Calculated properties

r²SCAN+U run on Na2Ta4O11 (R-3c), no spin finished: computed band gap = 4.0 eV; vs experiment: Na2Ta4O11 (R-3c): band gap 4.3 eV (powder)
r2SCAN run on Au3Hf4Os4Ti2 (I4/mmm), (001) face finished: surface energy = 0.9 J/m2
r²SCAN+rVV10 run on BiKMg (P4/nmm) finished: energy of formation = -0.6 eV/atom
r2SCAN run on O8Zr15 (P31m) finished: volume = 16 Å³/atom
r²SCAN+rVV10 run on AlOI (Pca21), (120) surface finished: surface energy = 0.2 J/m2
r²SCAN+rVV10 (on a learned potential's structures, which DFT didn't relax again where its forces were small, with any size correction from that potential's own relaxations) run on cerium brannerite (CeO6Ti2), ion: O, by: vacancy, directions: 1 (remark: here with no correction for the supercell's size) finished: migration barrier for O by vacancies along the easiest path = 0.45 eV
r2SCAN run on CsCl-type CoSc, (211) face finished: surface energy = 2.1 J/m2
r2SCAN run on LiNb2Ta (Cmme) finished: net moment = 0.0 μB/atom
r2SCAN run on BeNNa (I41/acd), (001) face finished: ionization energy = 1.5 eV
PBEsol run on SrY9Ga2S8 (P2/m) finished: net moment = 0.0 μB/atom
r²SCAN+rVV10 run on HgRb2Se (Fm-3m) finished: volume = 34 Å³/atom
r2SCAN run on Au2C7S28Ta21 (R3) finished: volume = 20 Å³/atom
r2SCAN run on PbAl2O4 (Cm) finished: computed band gap = 3.8 eV
HSE06 run on BeMg3S4 (Pmn21) finished: net moment = 0.0 μB/atom
r2SCAN run on N5Ta4Ti (P63/mmc), (10-10) face finished: work function = 4.7 eV
r2SCAN run on TaWC2 (P63/mmc), (10-11) surface finished: work function = 4.3 eV
r2SCAN run on KNb2O5 (Cmmm) finished: net moment = 0.0 μB/atom
r2SCAN run on AlBa2Ir2 (C2/c) finished: shear modulus = 24 GPa, Young's modulus = 65 GPa
r2SCAN run on AlGeSi6Ti4 (P-1), (001) face (remark: on (001), next to Si and Ti) finished: energy of N2's fragments side by side in r2SCAN = -1.65 eV
r2SCAN run on NiPtTi2 (P21/m), without spin polarization finished: density = 10.06 g/cm³, cohesive energy = 5.62 eV/atom, states at Fermi level = 0.859 per eV per atom
vdW-DF3-opt2 run on SSeW (Pm) finished: volume = 19 Å³/atom
r²SCAN+rVV10 run on Ag2AlGaTe4 (I-4), (121) face finished: surface energy = 0.5 J/m2
r2SCAN run on SbTa2Ti (P4/nmm) finished: volume = 20 Å³/atom
r2SCAN run on anatase-type O2Zr finished: net moment = 0.0 μB/atom
r2SCAN run on Na3O4Sb (P2/c) finished: shear modulus = 51 GPa, Young's modulus = 127 GPa
r2SCAN run on Ir2N3Nb4 (R3m) finished: volume = 12 Å³/atom
HSE06 run on AlCaNdO4 (Pnma) (remark: 4f levels left out) finished: computed band gap = 5.4 eV
HSEsol run on Al2LiMg2PTe4 (P21) finished: computed least direct gap = 3.21 eV, density = 3.82 g/cm³, energy above competing phases = 45 meV/atom
r²SCAN+D4 run on SbTe2V3 (Cmcm) finished: largest atomic moment = 2.42 μB, magnetisation = 0.00 T, size of the spin polarisation at Fermi level = 0.00 %, lead of parallel spins over the best other order = -110 meV per magnetic atom
r2SCAN run on Ti2NbAl (I4/mmm) finished: net moment = 0.0 μB/atom
r2SCAN run on T′-CuLa2O4 (I4/mmm) finished: mean surface energy of the equilibrium shape = 0.95 J/m², flatness of the equilibrium shape = 1.22, elongation of the equilibrium shape = 1, sphericity of the equilibrium shape = 0.91, formation energy of a 5 nm particle = -2.762 eV per atom
r2SCAN run on Mg5Tl2In12Si5As4P20 (I-42m) finished: volume = 24 Å³/atom